Simulation summary

orthorhombic heptachromium tricarbide by BLYP => calculated bandgap 0.00 eV [experiment: Cr7C3 (phase not stated): band gap 0 eV (metallic, no gap)]
cadmium chloride (R-3m, no. 166) by HSE06+D3 => average volume per atom 24.4 Å³ per atom [experiment: volume 24.94 Å³/atom (diffraction)]
cubic lutetium dihydride by r²SCAN+D4 => vL 4.47 km s⁻¹, transverse sound speed cT 2.70 km s⁻¹, ΘD 406 K [experiment: Debye temperature 361 K]
osmium diselenide (Pa-3, no. 205) by HSE06 hybrid DFT => calculated bandgap 0.75 eV
cubic lithium sulfide by r²SCAN+rVV10 => unit-cell edge length a 5.673 Å [experiment: a = 5.7 Å (fluorite)]
YCo3B2 (P6/mmm) by r2SCAN meta-GGA => energy of cohesion 5.52 eV atom⁻¹
gallium antimonide-I, geometry optimized at the r²SCAN+rVV10 level by HSE06 hybrid DFT => calculated bandgap 0.85 eV [experiment: band gap 0.7 eV (sphalerite)]
β-triniobium octabromide by optB88-vdW => unit-cell edge length a 7.123 Å, unit-cell edge length c 39.032 Å [experiment: a = 7.08, c = 38.975 Å (β)]